Simulation summary

| Crystal | Space group | Case | Functional | Remark | Result | measured |
|---|---|---|---|---|---|---|
| intermetallic Ca5PdAu4 | P4/mmm | - | OFR2 | doubtful: the k-mesh, or the interpolation on it, may be too coarse | electronic density of states near the Fermi level (within about 0.2 eV) 0.544 states/eV per atom | - |
| CuBSSe | Cc | +0.8% biaxial strain in the (100) plane | GGA-PBEsol | - | atomic volume 15 Å³/atom | - |
| Sb2Ga2SSe5 | P-3m1 | - | LAK | - | electronic density of states near the Fermi level (within about 0.2 eV) 0.113 states/eV per atom | - |
| Sn3Pb2Si3 (tin lead silicide) | P3m1 | - | r²SCAN | - | atomic volume 30 Å³/atom | - |
| intermetallic ZrNi2In5 | I4/mmm | - | AM05 | - | electronic density of states near the Fermi level (within about 0.2 eV) 0.372 states/eV per atom | - |
| C2H4Sb4 | Cc | at 1.5 GPa | rVV10 | without LO-TO splitting | top zone-centre optical mode 2937 1/cm | - |
| InAl5P2Bi4 | Cm | - | PET-MAD-S 1.6 (machine-learned potential) | - | softest optical mode frequency at q = 0 (negative if unstable) 29.25 1/cm | - |
| MnNiSi | Cm | - | GGA-PBEsol | - | magnetic moment per atom 0.0 μB per atom | MnNiSi (Pnma): saturation moment per atom 0.8733 μB (saturation magnetization) |
| LiAgAuTaTe4 | P222 | - | PET-OMAD-S (machine-learned potential) | - | formation enthalpy -0.3 eV atom⁻¹ | - |
| intermetallic Zn3Al4Ga | R-3m | +2.4% shear deformation between [1-100] and [11-20] | PET-OMAD-S (machine-learned potential) | - | total energy per atom referenced to zero strain 0.724 meV/atom; tangential stress 0.580 GPa | - |
| 4H-zinc(II) sulfide | P6_3mc | under biaxial strain of +1% in the (11-20) plane, other dimensions fixed | HSE | - | computed band gap 3.2 eV | unstrained ZnS (4H, P63mc): band gap 3.85 eV |
| carbon monoxide | Fm-3m | - | optPBE-vdW | - | arithmetic mean of the Voigt and Reuss shear moduli 114.6 GPa; Young's modulus (Voigt–Reuss–Hill average) 278.4 GPa; structural energy difference relative to the P213 form 2639 meV/atom; Hill-averaged Poisson ratio 0.215; longitudinal wave velocity of the polycrystalline aggregate 10.46 km s⁻¹; S-wave velocity of the polycrystalline material 6.305 km s⁻¹ | - |
| C14H10N4O4 | P-1 | - | rVV10 | - | formation enthalpy -0.3 eV atom⁻¹ | - |
| TiTaO4 (titanium tantalum oxide) | P2/c | - | r²SCAN | - | formation enthalpy -3.1 eV atom⁻¹ | - |
| CrNi6Ge | P4/mmm | - | MS0 | doubtful | formation enthalpy -0.1 eV atom⁻¹ | - |
| C4H20Cl6Ir2O6 | P-1 | - | HSE06+D3 | - | largest C–ligand distance in the first coordination shell 1.091 angstrom | - |
| intermetallic ZrTi6Sn4 | R-3m | under biaxial strain of +2% in the (0001) plane | r²SCAN | - | atomic volume 20 Å³/atom | - |
| MoPd3Si2 (molybdenum palladium silicide) | P4/mmm | - | GGA-PBEsol | - | elastic tensor component C33 246.6 GPa; elastic tensor component C44 54.32 GPa; Hill-averaged Poisson ratio 0.401; longitudinal wave velocity of the polycrystalline aggregate 5.360 km s⁻¹; S-wave velocity of the polycrystalline material 2.183 km s⁻¹; Debye temperature derived from elastic moduli 305.5 K | - |
| 2H-vanadium ditelluride | - | - | r2SCAN+D3(BJ) | - | ρ 6.539 g/cm³; mean NN distance 2.705 angstrom; unit-cell edge length a 3.602 angstrom; cell parameter along the c axis 13.84 angstrom; mean distance between the vanadium site and the 6 closest atoms 2.705 angstrom | - |
| VCoGe (vanadium cobalt germanide) | I4mm | - | GGA-PBEsol | - | softest optical mode frequency at q = 0 (negative if unstable) 185.0 1/cm | - |
| RbSrCl3 (rubidium strontium chloride) | R-3 | - | GGA-PBEsol | doubtful | reciprocal of the direction-averaged inverse hole effective mass 2.023 m0 | - |
| nickel selenite | Pnma | under biaxial strain of -4.5% in the (001) plane, other dimensions fixed | HSE | not the ground state | me* 1.04 m0 | - |
| B8 barium monoxide | - | under biaxial strain of -2.4% in the (11-20) plane, other dimensions fixed | r2SCAN+rVV10 | - | total energy per atom referenced to zero strain 15.20 meV/atom; mean in-plane stress (negative in compression) -4.912 GPa | - |
| CaFe2C2 (calcium iron carbide) | I4/mmm | under an applied pressure of 4 GPa | r²SCAN | - | computed band gap 0.0 eV | - |